Calculated properties

| crystal | symmetry | case | method | remark | result | expt. |
|---|---|---|---|---|---|---|
| tetragonal CdBeSSe | #115 | - | rev-vdW-DF2 | - | harmonic mean of the directional hole effective masses 0.363 m₀ | - |
| orthorhombic HfZr2GeO8 | #35 | - | DFT-PBEsol | - | lowest zone-center optical phonon frequency (negative if imaginary) 64.80 cm^-1; average electronic part of the relative permittivity 5.002; direction-averaged n(0) 2.236 | - |
| L10 AuCu | - | -0.8% axial strain in the [001] direction | PET-OMat-S (machine-learned potential) | - | mean atomic volume 14.9 Å3/atom | unstrained AuCu (P4/mmm): volume = 14.39 Å³/atom (diffraction) |
| rhombohedral Pb4SnSTe4 | #166 | +1% biaxial strain parallel to (10-10) | PET-OMAD-S (machine-learned potential) | without LO-TO splitting | highest Γ-point phonon frequency 181 cm^-1 | - |
| tetragonal Mo2CuAl | #123 | - | DFT-HSE06 | doubtful: the cell is unstable against strain in DFT | C11 230.9 GPa; C12 276.5 GPa; C13 122.8 GPa; C33 311.6 GPa; C44 118.5 GPa | - |
| trigonal CsSnGaCl6 | #149 | - | r2SCAN+SOC | - | electron effective mass 1.45 m₀ | - |
| CdI2-type VTe2 | - | -4.5% biaxial strain parallel to (0001) | HSE06+D3(BJ) | - | lowest zone-center optical phonon frequency (negative if imaginary) 42.28 cm^-1 | - |
| B-Ta2O5 | C2/c | at 6 GPa | HSE06+BSE | - | exciton binding energy (lowest direct state) 0.560 eV; lowest dipole-allowed exciton energy 4.532 eV; n(589 nm) with excitonic effects 2.421 | Ta2O5 (phase not stated) at ambient pressure: refractive index = 2.24 (single crystal, at 514.5 nm) |
| triclinic AlSeCl7 | #1 | at 8 GPa | vdW-DF3-opt1 | - | computed bandgap energy 2.79 eV | - |
| Mg2Cu3S4Te | R3m | - | DFT-r2SCAN | - | mean atomic volume 20.9 Å3/atom | - |
| hexagonal ScHf3Nb2 | #189 | - | rev-vdW-DF2 | - | E_f 0.13 eV/atom | - |
| chalcopyrite ZnSnAs2 | - | - | r2SCAN+D3(BJ)+SOC | - | mean atomic volume 24.9 Å3/atom | volume = 25.04 Å³/atom (diffraction) |
| hexagonal ScZrCu4Ga2 | #187 | - | DFT-PBEsol | - | C33 225.5 GPa; C44 53.48 GPa; VRH Poisson's ratio 0.291; isotropic aggregate VP 5.343 km/s; transverse sound velocity vt of the polycrystalline aggregate 2.900 km/s; Debye temperature derived from elastic moduli 392.0 K | - |
| wurtzite CdTe | P63mc | - | DFT-PBEsol | - | direction-averaged lattice contribution to the thermal conductivity at room temperature 5.091 W/(m·K); lattice contribution to the thermal conductivity normal to the c axis at room temperature 4.915 W/(m·K); lattice thermal conductivity in the c direction at room temperature 5.444 W/(m·K); isotropic average of the lattice thermal conductivity tensor at room temperature in the absence of isotopic disorder 5.167 W/(m·K) | CdTe (F-43m): thermal conductivity = 6.28 W/(m K) (lattice part), thermal conductivity = 0.06 W/(cm K) (300 K), thermal conductivity = 7.5 W/(m K) (300 K) |
| Pt2Te | P63/mmc | +3% uniaxial strain along [1-100] | DFT-PBEsol | - | lowest zone-center optical phonon frequency (negative if imaginary) 53.92 cm^-1 | - |
| monoclinic AgInSe2O8 | #12 | - | DFT-PBEsol | - | mean atomic volume 14.7 Å3/atom | - |